{"formula": "HfSeH2", "sg": "R-3m, no. 166", "case": "(0001) biaxial strain, ε = -2%", "xc": "optB88-vdW", "V/N [Å3/atom]": 12.4}
{"formula": "silicon", "sg": "C2/m, no. 12", "case": "pressure: 2 GPa", "xc": "PET-OMat-S (machine-learned potential)", "V/N [Å3/atom]": 20.7, "expt.": "Si (Fd-3m) at ambient pressure: volume 20.02 Å³/atom (298 K, diffraction)"}
{"formula": "BaSrLa2Au8", "sg": "Immm", "xc": "PET-MAD-S 1.6 (machine-learned potential)", "V/N [Å3/atom]": 25.6}
{"formula": "alpha-Bi2SeO5", "sg": "Aem2, no. 39", "case": "(001) biaxial strain, ε = +1.5%", "xc": "r2SCAN+D3(BJ)", "V/N [Å3/atom]": 16.2, "expt.": "unstrained Bi2SeO5 (Aem2): volume 15.91 Å³/atom (293 K, diffraction)"}
{"formula": "In2Al2P3As", "sg": "R3m", "case": "+3% biaxial strain in the (0001) plane", "xc": "LDA", "V/N [Å3/atom]": 24.0}
{"formula": "Ni3Pb", "sg": "I4/mmm", "xc": "PBEsol", "V/N [Å3/atom]": 13.1}
{"formula": "GePbCSn", "sg": "P-4m2, no. 115", "xc": "MACE-MPA-0 (machine-learned potential)", "V/N [Å3/atom]": 23.2}
{"formula": "HgLaCsBr6", "sg": "P312, no. 149", "case": "pressure: 1 GPa", "xc": "HSE06", "V/N [Å3/atom]": 39.9}
{"formula": "Al3GaN4", "sg": "Amm2", "xc": "r2SCAN", "V/N [Å3/atom]": 11.1}
{"formula": "ZnSnAsSb", "sg": "R3m", "xc": "SevenNet-l3i5 (machine-learned potential)", "V/N [Å3/atom]": 29.1}
{"formula": "In3BSb4", "sg": "I-42m", "xc": "MS-PBEl", "V/N [Å3/atom]": 30.2}
{"formula": "Hf3TiGe2", "sg": "Fmm2", "xc": "r2SCAN", "V/N [Å3/atom]": 18.5}
{"formula": "PdSi2", "sg": "Pnnm, no. 58", "xc": "MACE-MPA-0 (machine-learned potential)", "V/N [Å3/atom]": 16.1}
{"formula": "Li3PTeSe3", "sg": "Cm, no. 8", "xc": "BLYP", "V/N [Å3/atom]": 26.4}
{"formula": "ZrTiMoLi", "sg": "F-43m", "xc": "PET-MAD-S 1.6 (machine-learned potential)", "V/N [Å3/atom]": 17.0}
{"formula": "xenon difluoride", "sg": "I4/mmm, no. 139", "case": "pressure: 6 GPa", "xc": "HSE06+D3", "V/N [Å3/atom]": 17.4}
{"formula": "Zr4GaSi", "sg": "I422", "xc": "r2SCAN", "V/N [Å3/atom]": 19.9}
{"formula": "Cu2Ge4Sb5As", "sg": "Cm, no. 8", "xc": "HSEsol+SOC", "V/N [Å3/atom]": 25.9}
{"formula": "pyrite platinum diphosphide", "xc": "PET-MAD-S 1.6 (machine-learned potential)", "V/N [Å3/atom]": 15.7, "expt.": "volume 15.40 Å³/atom (diffraction)"}
{"formula": "InAgCa2", "sg": "P4/mmm, no. 123", "xc": "LDA", "V/N [Å3/atom]": 24.5}
{"formula": "monoclinic gallium oxide", "case": "uniaxial [010] strain of -1%", "xc": "GFN1-xTB (tight binding)", "V/N [Å3/atom]": 11.1, "expt.": "unstrained Ga2O3 (C2/m): volume 10.44 Å³/atom (273 K, diffraction)"}
{"formula": "Hg6MgTe7", "sg": "R3m, no. 160", "xc": "HISS", "V/N [Å3/atom]": 34.4}
{"formula": "YInSc4N6", "sg": "C2/m, no. 12", "xc": "PBEsol", "V/N [Å3/atom]": 11.9}
{"formula": "Ga2AgW", "sg": "P4/mmm, no. 123", "xc": "PET-OMAD-S (machine-learned potential)", "V/N [Å3/atom]": 15.4}